formula	space group	system	method	bulk modulus [GPa]	experimental value
trigonal F4 Mo1 N4 Si3	P-3	-	r2SCAN+rVV10	60	-
orthorhombic As1 Hf1 Ni1	Pnma	-	r2SCAN	179	-
tetragonal Ir3 Mg1 Pt2 Zn4	P4/mmm	-	r2SCAN	199	-
rhombohedral Ce2 Co3 Ni1	R-3m	-	PBE	137	-
cubic Mg1 Pd4 Zr3	Im-3m	-	r2SCAN	139	-
cubic F6 In1 Li1 Rb2	Fm-3m	-	r2SCAN	47	-
B20 RhGe	P2_13	-	r2SCAN	97	-
TiV2C3	P-3m1	-	r2SCAN	302	-
TaVRe	I4mm	-	r2SCAN	261	-
hexagonal Ca1 Cu2	P6/mmm	-	r2SCAN	59	-
SrCu2SnSe4	Ama2	-	r2SCAN	43	-
rhombohedral Hf2 Mo3 V1	R-3m	-	PBE	187	-
orthorhombic Mo2 Sn1 Ti1	Ama2	no spin	r2SCAN	194	-
tetragonal Co1 O6 Pt2	P4_2/mnm	-	r2SCAN+U	244	-
CaIr2B2	Fddd	-	r2SCAN	188	-
cubic Rh2 Sc1 Sn1	Fm-3m	-	r2SCAN	170	-
BaPdC2	P4/nmm	-	r2SCAN	59	-
ScMgAg	P-62m	-	r2SCAN	69	-
monoclinic H1 Na1 S1	P2_1/m	-	r2SCAN	23	-
rhombohedral Ir2 S3	R-3c	-	r2SCAN	181	-
tetragonal Ba2 Cl2 Cu3 O4	I4/mmm	-	r2SCAN	57	-
tetragonal Au6 Ca1 Si2	I4/mmm	-	r2SCAN	118	-
KBiPd2O4	P4/mmm	-	r2SCAN+rVV10	96	-
Hf3Co2Ni2Si4	Imm2	-	r2SCAN	194	-
trigonal Co1 Na1 Ni3 O8	P-3m1	-	r2SCAN+rVV10	94	-
tetragonal B1 Mn1	I4_1/amd	-	PBE	247	-
3R-CuCrO2	-	-	r2SCAN+U	173	bulk modulus = 156.7 GPa (powder, high-pressure X-ray diffraction)
orthorhombic Cu1 Li1 Te2	Cmc2_1	no spin	r2SCAN+rVV10	43	-
trigonal C2 Cu2 Sc1	P-3m1	-	r2SCAN	186	-
PrFeO3	Pnma	-	r2SCAN+U	180	-
TiNb2InB4	P-6m2	-	PBE	200	-
cubic Gd2 In1 Zn1	Fm-3m	-	PBE	54	-